Mo<sub>2</sub>TaTi (P4/mmm) by DFT-PBEsol (remark: doubtful: it includes the strain energy of another functional's geometry) -> E<sub>form</sub> -0.10 eV/atom
zinc-blende tin carbide by MS2 -> atomic volume 16.0 Å3/atom
HfTi<sub>2</sub>CN<sub>2</sub> (Imm2), [100] axis strained uniaxially by -1% by DFT-PBEsol -> lattice constant a 3.049 Å, unit-cell parameter b 4.340 Å, c lattice constant 9.276 Å, mass density 8.502 g/cc, mean distance to the closest neighbouring atom 2.129 Å, d<sub>min</sub>(Hf–first shell) 2.170 Å
ordered Sn<sub>0.25</sub>Si<sub>0.75</sub>O<sub>2</sub> (Fmm2) by DFT-PBE -> average electron effective mass 0.83 m_0
Pt<sub>3</sub>CoFe<sub>4</sub> (I4/mmm), +1.2% isotropic strain within the (001) plane by PET-OMat-S (machine-learned potential) -> E(ε) − E(0) 1.751 meV/atom, average in-plane stress (tensile positive) 1.760 GPa
cubic BaTiO3 (Pm-3m), +2.25% shear strain between [110] and [001] by DFT-PBEsol (remark: doubtful) -> lowest optical phonon frequency at Γ (imaginary shown as negative) -183.3 1/cm
HfSi<sub>4</sub>C<sub>3</sub>Ge<sub>2</sub> (I-4m2) by GFN1-xTB (tight binding) (remark: doubtful: it relaxed to a cell whose proportions differ from the given one's by over 8%) -> elastic stiffness constant C<sub>33</sub> 149.1 GPa, elastic stiffness constant C<sub>44</sub> 49.31 GPa, Hill-averaged Poisson ratio 0.343, polycrystalline longitudinal sound velocity 6.205 km/s, polycrystalline shear wave velocity 3.033 km/s, Debye temperature derived from elastic moduli 404.0 K
ordered Hf<sub>0.6</sub>Zr<sub>0.2</sub>Ti<sub>0.2</sub>N (Imm2) by DFT-PBE -> lattice constant a 3.179 Å, unit-cell parameter b 4.503 Å, c lattice constant 15.93 Å, mass density 10.85 g/cc, mean distance to the closest neighbouring atom 2.227 Å, d<sub>min</sub>(Ti–first shell) 2.186 Å
ordered Rb<sub>0.5</sub>K<sub>0.5</sub>AsF<sub>6</sub> (P-1), -1.6% isotropic strain within the (001) plane by HSE06@PBE -> calculated direct band gap 7.813 eV
cubic fluorite stannic oxide by DFT-PBE -> compression modulus 187 GPa; vs experimental value: SnO2 (rutile, P42/mnm): bulk modulus 218 GPa (K' fixed at 7)
chromium metal (Im-3m) by DFT-r2SCAN -> compression modulus 287 GPa; vs experimental value: bulk modulus 160 GPa (298 K)
HfSnSiO<sub>6</sub> (P2) by DFT-PBE (remark: doubtful) -> direction-averaged hole mass m<sub>h</sub> (harmonic mean) 2.977 m_0
SnInPd<sub>2</sub> (P4/mmm) by DFT-PBEsol -> E<sub>form</sub> -0.48 eV/atom
NbZr<sub>2</sub>HfO<sub>8</sub> (Amm2), in the HfZr<sub>2</sub>GeO<sub>8</sub> lattice by DFT-PBE (remark: doubtful) -> DOS within ~0.4 eV of E<sub>F</sub> 0.300 states/eV per atom
h-boron nitride (P6<sub>3</sub>/mmc), -2% isotropic strain within the (0001) plane by rev-vdW-DF2 -> atomic volume 8.5 Å3/atom; vs experimental value: unstrained BN (P63/mmc): volume 9.04 Å³/atom (diffraction)
ordered KTa<sub>0.5</sub>Nb<sub>0.5</sub>O<sub>3</sub> (P4/mmm), +1% (110) biaxial strain, out-of-plane dimension fixed by DFT-PBEsol -> E(ε) − E(0) 3.307 meV/atom, average in-plane stress (tensile positive) 4.488 GPa